First-principles data

When CaCu2Si (space group Pnma) is calculated with r2SCAN, the volume is 16.6 Å3/atom.
When Fe53Au (space group R32) is calculated with r2SCAN, the volume is 12.3 Å3/atom.
When Cu2HgSnTe2Se2 (space group C2) is calculated with r2SCAN, the volume is 27.4 Å3/atom.
We ran HSE06 on arsenic monosulfide (space group Pbcn) and found that its calculated energy gap is 1.25 eV. As measured, AsS (P21/c) has a band gap of 2.4 eV (single crystal, photoconductivity threshold).
When Mg2SiO4 (space group Cmc21) is calculated with r2SCAN with spin-orbit coupling, ΔSCF scaled to measurement, the A-band excitation energy of Sb(III) is 3.50 eV and the Sb³⁺ emission energy is 2.28 eV.
When interstitial Na in BaSn2S3 (space group P21/m) is calculated with the study of a defect in DD-RSH-CAM (with r2SCAN+rVV10's lattice and size correction), the donor ionisation energy E_C − E_D calculated with DD-RSH-CAM is 0.35 eV, the acceptor charge transition level (CTL) of the defect above E_V in DD-RSH-CAM is 1.66 eV and the distance of the deepest charge transition level from the closer band edge, calculated with DD-RSH-CAM is 0.35 eV.
We ran r2SCAN+rVV10 on KAg2Te2 (space group I4/mmm) and found that its shear modulus of elasticity is 11 GPa and its tensile modulus is 29 GPa.
When FeNi8 (space group I4/mmm) is calculated with r2SCAN, the ρ is 9.13 g/cm³, the decomposition energy ΔE_d (compound minus competing phases) is -3 meV atom⁻¹, the crystal binding energy relative to isolated atoms is 4.71 eV per atom and the DOS(E_F) is 0.64 per eV per atom.